Computed values

WMoO6, two-dimensional (2D) nanosheet, +1.5% uniaxial strain along the shortest lattice vector by HSE06 → theoretical band gap 2.31 eV
Sr2N (R-3m) by r²SCAN → density of states within about 0.2 eV of the Fermi level 0.286 states/eV per atom, mean Fermi velocity 5.196 10⁵ m/s
ZnSiN2 (R3m), -3% (10-10) biaxial strain by PBEsol → theoretical band gap 0.64 eV
cubic double perovskite Sr2MnMoO6 by PBEsol (remark: doubtful) → volume 11.4 Å³ per atom [lab value: Sr2MnMoO6 (P21/c): volume 12.81 Å³/atom (diffraction)]
LiScF4 (R-3m) by SevenNet-0 (machine-learned potential) → lowest optical phonon at the zone centre (negative if imaginary) -160.2 cm⁻¹
TiO2 (Pbcn), cell parameters taken from GeO2 by HSEsol → theoretical band gap 4.23 eV [lab value: TiO2 (Pbcn): optical gap 3.18 eV (nanostructure, roughly, taken as an indirect gap, at an unstated temperature, by EELS and diffuse reflectance, on a nanocrystalline powder)]
Nb2Se2STe, two-dimensional (2D) nanosheet by PBEsol → mean distance to the nearest neighbour 2.542 Å, height between the outermost atoms 3.477 Å, lattice constant a 3.428 Å, lattice constant b 5.985 Å, mean distance from the Nb site to its 6 nearest neighbours 2.604 Å
MoRu11 (R32), uniaxially strained by -1% along [1-100] by PET-OMAD-S (machine-learned potential) → volume 13.4 Å³ per atom
In2Al3As3Sb2 (R3m) by MACE-MPA-0 (machine-learned potential) → shear modulus (Hill average) 20.80 GPa, Young's modulus (Hill average) 55.03 GPa, elastic constant C11 83.49 GPa, elastic constant C12 34.53 GPa, elastic constant C13 33.33 GPa, elastic constant C33 98.21 GPa
Zn2InAlO5 (P63/mmc) by PBEsol → elastic constant C13 120.7 GPa, elastic constant C33 288.4 GPa, elastic constant C44 48.21 GPa, Poisson's ratio (Hill average) 0.352, longitudinal speed of sound in a polycrystal 6.523 km/s, transverse speed of sound in a polycrystal 3.120 km/s
Hf2Zr3N5 (C2/m), -2.4% (010) biaxial strain by PBEsol → longest distance from Hf to its first shell of neighbours 2.253 Å, strain normal to the (010) plane 1.829 %
InSe (F-43m) by LDA (remark: doubtful: it includes the strain energy of another functional's geometry) → energy relative to the P-6m2 structure 279.1 meV/atom
AgCoAlF6 (P321) by r²SCAN → largest spin moment on one atom 2.790 μB
Ga2BAs3 (P3m1) by HSE06 → theoretical band gap 0.58 eV
Li2TiMoO4 (P-6m2) by PBEsol → density 5.180 g/cm³, mean distance to the nearest neighbour 2.048 Å, lattice constant a 2.805 Å, lattice constant c 10.43 Å, mean distance from the Ti site to its 6 nearest neighbours 2.046 Å
RbMg4ScAs4 (P2/m) by PBEsol → shortest distance from Rb to its first shell of neighbours 3.151 Å, longest distance from Rb to its first shell of neighbours 3.727 Å
Mg2GeSiO6 (R3), +1% equibiaxial strain in (0001), other strain components zero by PBEsol → mean electron mass 0.38 electron masses
Li6CdIn5 (P3m1), -2.4% (0001) biaxial strain by PBEsol → energy relative to the unstrained cell 9.212 meV/atom, mean in-plane stress, positive in tension -3.114 GPa
SnPbSTe (Pmn21), -1% biaxial strain in the (010) plane by rev-vdW-DF2 → volume 29.0 Å³ per atom
Sn2CSi5 (Cmm2) by LDA (remark: doubtful: it includes the strain energy of another functional's geometry) → energy of formation 0.35 eV per atom
SnSi5 (P3m1), +2.4% biaxial strain in the (0001) plane by r²SCAN → energy relative to the unstrained cell 14.66 meV/atom, mean in-plane stress, positive in tension 4.236 GPa
CsSnCl2Br (P4/mmm), +2% biaxial strain in the (001) plane by PBEsol → volume 36.7 Å³ per atom
MgZnO2 (C2/m) by SevenNet-l3i5 (machine-learned potential) → energy of formation -2.02 eV per atom
TiTaVSi6 (P2) by WC → density of states within about 0.2 eV of the Fermi level 0.299 states/eV per atom
Cu2Ni (I4/mmm) by PBE → energy of formation 0.02 eV per atom
Nb2AsP (Imm2), +2% uniaxial strain along [001], other dimensions held by PBE → density of states within about 0.4 eV of the Fermi level 0.307 states/eV per atom, energy relative to the unstrained cell 4.650 meV/atom, uniaxial stress, positive in tension 4.541 GPa
Pb4GeSn3 (P2), uniaxially strained by -1% along [001] by PBEsol → theoretical band gap 0.00 eV
LaLuAl2O6 (P4/nbm) by PBE+D3(BJ) (remark: doubtful: it includes the strain energy of another functional's geometry) → energy of formation -3.39 eV per atom
Pt2MnGa (Fm-3m) by PET-OMat-S (machine-learned potential) (remark: without LO-TO splitting) → top optical phonon 200 cm⁻¹
ZrCu2Hg (Fm-3m) by PBE → density of states within about 0.2 eV of the Fermi level 0.344 states/eV per atom, mean Fermi velocity 5.567 10⁵ m/s, shear modulus (Hill average) 48.34 GPa, Young's modulus (Hill average) 128.1 GPa, elastic constant C11 156.4 GPa, elastic constant C12 105.2 GPa
wurtzite GaAs (P63mc), uniaxially strained by -2.25% along [11-20] by GFN1-xTB (tight binding) (remark: without LO-TO splitting) → top optical phonon 225 cm⁻¹ [lab value: GaAs (P63mc): highest zone-centre phonon 267 cm⁻¹ (nanostructure, Raman scattering at room temperature)]
AlB4As5 (R3m) by PBE → density of states within about 0.2 eV of the Fermi level 0.060 states/eV per atom